Simulation summary

Within PET-OMat-S (machine-learned potential), Ba$_{2}$CuO$_{2}$Cl in R$\bar{3}$m, No. 166 is found to have a mean atomic volume of 26 Å^3/atom. In experiments on it, the volume is 24.99 Å³/atom (diffraction).

Within PBEsol, Cs$_{4}$TlVP$_{4}$ in I222, No. 23 (remark: doubtful: it includes the strain energy of another functional's geometry) is found to have a formation energy per atom of -0.3 eV/atom.

MgCr$_{2}$O$_{4}$ in I4$_{1}$/amd, No. 141 was studied in mBJ, where its harmonic mean of the directional hole effective masses equals 2.518 m_0 and its largest single-site spin moment (m$_{max}$) equals 2.738 Bohr magnetons. Experiment gives it an ordered moment of 2.08 μB (for Cr, neutron diffraction).

Within r2SCAN, defect chalcopyrite ZnAl$_{2}$Se$_{4}$ (-2% uniaxial strain along [001]) (remark: without LO-TO splitting) is found to have a highest phonon wavenumber at q = 0 (without LO–TO splitting) of 374 cm^-1.

K$_{3}$BiO$_{3}$ in P2$_{1}$3, No. 198 (-2.25% biaxial strain in the (111) plane) was studied in HSE06+D3(BJ), where its calculated bandgap equals 4.4 eV.

IrPtGe2 in Pmn21 was studied in r2SCAN, where its longest Ir bond length in the first coordination shell equals 3.116 angstrom.

Within PBEsol, Li4MoCrO8 in Amm2 (-2.4% uniaxial strain along [010]) is found to have a longest O bond length in the first coordination shell of 2.039 angstrom and a mean transverse strain ε$_{trans}$ of 0.527 %.

ordered AlSb$_{0.6}$As$_{0.4}$ in I$\bar{4}$m2, No. 119 was studied in PBEsol, where its harmonic mean of the directional hole effective masses equals 0.184 m_0.

Within PBEsol, CoAu$_{2}$AgSn$_{4}$ in P2/m, No. 10 (-0.5% uniaxial strain along [010]) is found to have a magnetic moment of 0.0 μB/atom.

Bi2O2Se in I4/mmm was studied in r2SCAN, where its calculated bandgap equals 0.9 eV.

CdAs$_{2}$O$_{6}$ in P$\bar{3}$1m, No. 162 (+0.75% biaxial strain in the (0001) plane) was studied in HSE06@PBE, where its calculated bandgap equals 3.8 eV.

Within rSCAN, a free-standing 2D crystal of GeSb$_{2}$Te$_{4}$ (remark: doubtful) is found to have an electron affinity χ of 4.2 eV.